First-principles data

TiMg2O4 (I4/mmm) by r2SCAN => E_form -3.08 eV atom⁻¹ [experimental value: TiMg2O4 (Fd-3m): formation enthalpy = -2164 kJ/mol (298 K)]
Tl2Hf(BO3)2 (R-3m) by r2SCAN => E_form -2.48 eV atom⁻¹
Ni3Ca2F15 (P1) by r²SCAN+U => E_form -2.40 eV atom⁻¹
NaIO2F2 (Cmcm) by PBE => E_form -1.41 eV atom⁻¹ [experimental value: formation enthalpy = -848.7 kJ/mol, or -1.466 eV/atom (298 K, solution calorimetry)]
MoGaO3 (R-3) by r2SCAN => E_form -1.91 eV atom⁻¹
Li2ZnGeS4 (I-4) by r2SCAN => E_form -1.04 eV atom⁻¹
Tl3BO3 (P6_3/m) by HSEsol => E_form -1.34 eV atom⁻¹
RuNiYNaO6 (Pc) by r²SCAN+U => E_form -1.97 eV atom⁻¹
KSmSe4 (P4/nbm) by PBE => E_form -1.17 eV atom⁻¹
Cr2CaO6 (C2/c) by r²SCAN+rVV10 => E_form -2.27 eV atom⁻¹
BeF2 (I4_132) by r2SCAN => E_form -3.40 eV atom⁻¹ [experimental value: BeF2 (quartz type, P3121): formation enthalpy = -1013.8 kJ/mol, or -3.5024 eV/atom (298 K)]
MnLiTe2 (P3m1) by r2SCAN => E_form -0.57 eV atom⁻¹
CeScAs (I4/mmm) by r2SCAN => E_form -1.14 eV atom⁻¹
Co2LaGe2 (I4/mmm) by r2SCAN => E_form -0.54 eV atom⁻¹
PdBiO2Cl (I4mm) by r²SCAN+rVV10 => E_form -0.95 eV atom⁻¹
LaNaCs2P2 (Ibam) by r2SCAN => E_form -0.85 eV atom⁻¹
Ta2Hf3Zn2O13 (P1), treated as non-magnetic by HSE06 => E_form -2.89 eV atom⁻¹
ThSiO4 (I4_1/a) by r2SCAN => E_form -3.58 eV atom⁻¹ [experimental value: ThSiO4 (I41/amd): formation enthalpy = -2118 kJ/mol (by oxide melt solution calorimetry)]
CdPbTeO6 (P4_2nm) by r²SCAN+rVV10 => E_form -1.17 eV atom⁻¹
Nb3HfC2Te4 (P-3m1) by PBE => E_form -0.57 eV atom⁻¹
FeO2H (Pm) by r²SCAN+U => E_form -1.39 eV atom⁻¹ [experimental value: FeO2H (goethite, Pnma): formation enthalpy = -562.6 kJ/mol, or -1.458 eV/atom (298.15 K)]
TiYF6 (Immm) by r²SCAN+U => E_form -4.04 eV atom⁻¹
ThPd3 (Pm-3m) by PBE => E_form -0.91 eV atom⁻¹ [experimental value: ThPd3 (P63/mmc): formation enthalpy = -344 kJ/mol (give or take 0.033, by high-temperature direct synthesis calorimetry)]
La3W2N7 (Fmm2) by PBE => E_form -1.07 eV atom⁻¹
HfBr2F2 (P4/mmm) by r²SCAN+rVV10 => E_form -2.74 eV atom⁻¹
CsErO3H2 (Cmc2_1) by r2SCAN => E_form -2.16 eV atom⁻¹
alpha-Sm (R-3m) by optB86b-vdW => E_form 0.00 eV atom⁻¹
Hg4CdO4 (C2/m) by r²SCAN+rVV10 => E_form -0.57 eV atom⁻¹
RbXeF5 (Imm2) by r2SCAN => E_form -1.34 eV atom⁻¹
Li2CaGeO4 (I-42m) by r2SCAN => E_form -2.43 eV atom⁻¹
Mg2BaF6 (P4/mmm) by r2SCAN => E_form -3.92 eV atom⁻¹
Cd(BF4)2 (I4/m) by r²SCAN0 => E_form -3.03 eV atom⁻¹